AlNOZn (Pca2$_1$); DFT-PBEsol; volume 11.0 A^3/atom
Au$_2$CrO$_2$ (P$\bar{3}$m1), biaxially strained by +1% in the (0001) plane; AM05 (remark: doubtful); density of states within about 0.2 eV of the Fermi energy 0.477 states/eV per atom
La$_2$Mg$_2$Pd (I4/mmm); DFT-r2SCAN; density 5.260 g cm⁻³; mean NN distance 3.110 Å; a-axis length 3.675 Å; length of lattice vector c 20.24 Å; average of the 13 shortest interatomic distances from the La site 3.472 Å
CdSSeTeZn$_2$ (C2); DFT-r2SCAN; density 5.252 g cm⁻³; mean NN distance 2.480 Å; a-axis length 5.863 Å; b-axis lattice constant 17.72 Å; length of lattice vector c 5.866 Å; conventional unit-cell parameter β 90.66 deg
beta-Ge$_3$N$_4$ (P6$_3$/m), +3.6% [1$\bar{1}$00]/[11$\bar{2}$0] shear strain; EV93; mean high-frequency relative permittivity 4.802; long-wavelength refractive index n$_∞$ averaged over polarisation directions 2.191; vs expt.: unstrained Ge3N4 (Fd-3m): refractive index 2.4 (Brillouin scattering combined with laser ultrasonics)
Sr5CdO6 (C2/m); r²SCAN+D3(BJ)-ATM (remark: doubtful); directionally averaged hole effective mass (harmonic mean) 1.750 mₑ
Ru3Pt2Ni (P4/mmm); DFT-HSE06 (remark: without LO-TO splitting); maximum zone-center phonon frequency (no LO-TO splitting) 265 cm⁻¹
zircon-type LaO$_4$V, pressure: 1.5 GPa; DFT-r2SCAN; lowest Γ-point phonon frequency excluding acoustic modes (imaginary reported as negative) 71.29 cm⁻¹; mean high-frequency relative permittivity 3.941; long-wavelength refractive index n$_∞$ averaged over polarisation directions 1.985; birefringence Δn (n$_e$ − n$_o$) 0.202
Mg$_5$Y (P6/mmm); LDA (VWN); density of states within about 0.2 eV of the Fermi energy 0.598 states/eV per atom
KSTl (P3m1); DFT (LDA); static k value 9.7
InAl3P2As2 (Cm); PBEsol+D3(BJ) (remark: doubtful: it includes the strain energy of another functional's geometry); heat of formation -0.35 eV/atom
MgFeF6 (R-3); AM05 (remark: doubtful); heat of formation -2.50 eV/atom